Simulation summary

| Compound | Space group | Case | Functional | Remark | Result | experiment |
|---|---|---|---|---|---|---|
| CuTiP₂ | #129 | - | vdW-DF-cx | - | volume per atom 13.4 Å³/atom | - |
| cassiterite (SnO₂) | - | [100] axis strained by +2.4%, remaining dimensions unchanged | optB88-vdW | - | strain energy per atom 4.419 meV per atom; uniaxial normal stress (compression negative) 4.524 GPa | - |
| Zr₃Ti₃CuSe₂ | #189 | - | DFT-r2SCAN | - | ΔEf -0.76 eV/atom | - |
| Fe₅Ga | #12 | uniaxially strained by +0.8% along [010] | DFT-r2SCAN | - | longest center-to-vertex distance in the Fe coordination polyhedron 2.956 Å; mean transverse strain ε_trans -0.199 % | - |
| V₂Ga | #139 | in the unit cell of V₂Al | DFT-PBEsol | - | mean density of states in a window of roughly ±0.2 eV centred on EF 0.849 states/eV per atom; mean magnitude of the group velocity on the Fermi surface 2.880 10⁵ m/s; direction-averaged Drude plasma frequency 3.983 eV; unscreened plasma energy in the basal plane 4.679 eV; ρ0λ averaged over transport directions 10.39 10⁻¹⁶ Ω m²; bulk resistivity × MFP, basal plane 7.508 10⁻¹⁶ Ω m² | - |
| layered perovskite Sr₂Nb₂O₇ | #36 | - | DFT-HSE06 | - | min. optical phonon freq. at Γ (imag. as negative) 48.86 cm⁻¹ | - |
| Hg₃Zn₃Se₄Te₂ | #8 | at a pressure of 0.5 GPa | DFT-r2SCAN | - | lattice parameter a 15.79 Å; unit-cell parameter b 4.276 Å; unit-cell edge length c 10.23 Å; theoretical density 6.840 g/cc; mean nearest-neighbour (NN) spacing 2.542 Å; minimum distance from Zn to its nearest neighbors 2.442 Å | - |
| CuIn2 | P4/mmm | - | DFT-PBEsol | - | min. optical phonon freq. at Γ (imag. as negative) 66.03 cm⁻¹ | - |
| ordered IrAsTe₀.₅Se₀.₅ | #4 | - | vdW-DF2 | - | volume per atom 21.4 Å³/atom | - |
| ordered BCl₁.₅I₁.₅ | #174 | at a pressure of 1 GPa | r2SCAN+D3(BJ) | without LO-TO splitting | top zone-centre optical mode 924 cm⁻¹ | - |
| CoBi₂O₆ | #162 | uniaxially strained by +2.4% along [0001] | SevenNet-l3i5 (machine-learned potential) | - | strain energy per atom 1.771 meV per atom; uniaxial normal stress (compression negative) 1.755 GPa | - |
| MoRh2Al | P4/mmm | - | PET-OMAD-S (machine-learned potential) | - | C44 158.7 GPa; Poisson's ratio (Hill) 0.268; polycrystalline longitudinal elastic wave velocity vl 6.341 km s⁻¹; shear sound speed (polycrystalline) 3.570 km s⁻¹; Debye temperature from elastic wave velocities 494.3 K | - |
| beta-InSe | - | uniaxially strained by +0.5% along [112̄0] | DFT (LDA) | without LO-TO splitting | top zone-centre optical mode 231 cm⁻¹ | unstrained InSe (P63/mmc): highest zone-centre phonon 227 cm⁻¹ (micro-Raman at room temperature) |
| Hf2TiGeO8 | C222 | - | RS-DDH | - | computed direct gap Eg,dir 5.256 eV | - |
| ZnSiO3 | Ibam | - | DFT-PBEsol | - | static dielectric constant κ 5.7 | - |
| ordered Cs₁.₅Rb₀.₅NaSb | #156 | - | SG4 | - | incompressibility 12 GPa | - |
| ordered Mg₀.₅Hg₀.₅S | #26 | - | DFT-r2SCAN | - | CBM effective mass 0.20 m0 | - |
| hexagonal GaN | - | - | DFT (LDA) | - | ΔEf -0.72 eV/atom | formation enthalpy -130 kJ/mol (a quantity whose measured values have been debated) |
| 1T-Li₂NiO₂ | - | - | PBE0-1/3 | - | computed band-gap energy 7.24 eV | - |
| GaHCl | I4/mmm | - | DFT-r2SCAN | - | ΔEf -0.47 eV/atom | - |
| Mg₂TiO₄ | #74 | - | r2SCAN+D3(BJ) | - | volume per atom 10.6 Å³/atom | - |
| CsHgInBr₆ | #149 | in the unit cell of CsHgInCl₆ | HSE12 | - | computed direct gap Eg,dir 4.061 eV | - |
| KTlGeCl₆ | #216 | - | LDA+SOC | without LO-TO splitting | top zone-centre optical mode 317 cm⁻¹ | - |
| Cd5SSe3Te | R3m | - | DFT-r2SCAN | - | orientationally averaged effective hole mass (harmonic average) 0.289 m0 | - |